| compound | symmetry | case | method | V/N [Å³ per atom] | lab value |
|---|---|---|---|---|---|
| GaN | - | +1.2% uniaxial strain along [1-100] | r2SCAN | 11.5 | unstrained GaN (P63mc): volume 11.52 Å³/atom (diffraction) |
| β′-TiCu4 | - | - | PET-OMat-S (machine-learned potential) | 12.7 | - |
| orthorhombic ordered Ba0.75Sr0.25 | Cmmm, no. 65 | - | r2SCAN+SOC | 62.7 | - |
| tetragonal TaTi2AlB | P4/mmm, no. 123 | - | HSEsol | 15.2 | - |
| rhombohedral CsCO3 | R-3c, no. 167 | - | PBEsol | 23.0 | - |
| tetragonal ordered Mg0.2Hg0.4Zn0.4Se | I-4m2, no. 119 | - | rVV10 | 27.1 | - |
| tetragonal Zr3HfCN3 | I4mm, no. 107 | - | r2SCAN+D3(BJ) | 12.1 | - |
| Cu2CdGeTe4 | I-42m | - | HSE06 | 28.9 | - |
| rhombohedral Ta2CAs | R3m, no. 160 | - | HSE06 | 14.0 | - |
| trigonal CdSnSeO6 | P312, no. 149 | - | MACE-MPA-0 (machine-learned potential) | 12.7 | - |
| Zr4Si2CN | P-3m1 | - | r2SCAN | 15.8 | - |
| rhombohedral Ti3Mo2Si2C7 | R3m, no. 160 | -1.5% biaxial strain in the (0001) plane | r2SCAN+rVV10 | 11.9 | - |